DFT (PBE) gives NaMgAs (P4/nmm) (remark: without LO-TO splitting) a highest-frequency Γ mode without LO–TO splitting of 304 1/cm.
SevenNet-0 (machine-learned potential) predicts that AlGaIn2Se6 (R3) (remark: without LO-TO splitting) has a highest-frequency Γ mode without LO–TO splitting of 260 1/cm.
DFT (PBEsol) gives Sc3AlN4 (P4/mmm) (+2.4% uniaxial strain along [110], other dimensions held) (remark: without LO-TO splitting) a highest-frequency Γ mode without LO–TO splitting of 739 1/cm.
r²SCAN+D3(BJ) predicts that cubic perovskite rubidium trifluorozincate (Pm-3m) (remark: without LO-TO splitting) has a highest-frequency Γ mode without LO–TO splitting of 386 1/cm.
PET-OMat-S (machine-learned potential) gives BiGaInP (Pmm2) (remark: without LO-TO splitting) a highest-frequency Γ mode without LO–TO splitting of 276 1/cm.
SevenNet-l3i5 (machine-learned potential) predicts that Ag2GaAlO4 (C2/m) (remark: without LO-TO splitting) has a highest-frequency Γ mode without LO–TO splitting of 595 1/cm.
PET-OMat-S (machine-learned potential) gives CoMo2NiSi2 (R-3m) (remark: without LO-TO splitting) a highest-frequency Γ mode without LO–TO splitting of 289 1/cm.
DFT (PBEsol) predicts that InN4ScY2 (I4/mmm) (+2% (110) biaxial strain) (remark: without LO-TO splitting) has a highest-frequency Γ mode without LO–TO splitting of 468 1/cm.
DFT (PBEsol) gives tungsten monophosphide (WP) (P-6m2) (remark: without LO-TO splitting) a highest-frequency Γ mode without LO–TO splitting of 406 1/cm.
MACE-MPA-0 (machine-learned potential) predicts that Ga3O6Sc (P-3m1) (remark: without LO-TO splitting) has a highest-frequency Γ mode without LO–TO splitting of 653 1/cm.
CHGNet 0.3.0 (machine-learned potential) predicts that InO3Sc (R3c) (remark: without LO-TO splitting) has a highest-frequency Γ mode without LO–TO splitting of 562 1/cm.
rigid-ion Morse (force field) gives Ba2O6TiZr (P4/mmm) (remark: without LO-TO splitting) a highest-frequency Γ mode without LO–TO splitting of 877 1/cm.
DFT (PBEsol) predicts that AlTaO4 (Pbcn) (+0.8% biaxial strain in the (010) plane) (remark: without LO-TO splitting) has a highest-frequency Γ mode without LO–TO splitting of 840 1/cm.
PET-OMat-S (machine-learned potential) gives CMo2N2Ti (P-3m1) (remark: without LO-TO splitting) a highest-frequency Γ mode without LO–TO splitting of 607 1/cm.
MACE-MPA-0 (machine-learned potential) predicts that HfN8Si5 (I-4) (remark: without LO-TO splitting) has a highest-frequency Γ mode without LO–TO splitting of 916 1/cm.
r²SCAN+rVV10 predicts that boron nitride (BN) (P-6m2) (-2.4% (0001) biaxial strain) (remark: without LO-TO splitting) has a highest-frequency Γ mode without LO–TO splitting of 1505 1/cm. Experimentally, unstrained BN (hexagonal, AA' stacking, P63/mmc) has a highest zone-centre phonon of 1366 cm⁻¹ (Raman spectroscopy).